How well do first-principles methods describe Mn2(SO3)(OH)2 (Pnma)?

### Volume
| source | value | notes |
|---|---|---|
| measured | 10.96 Å³/atom | 293 K, diffraction |
| r2SCAN+U | 10.94 Å³/atom | calculated |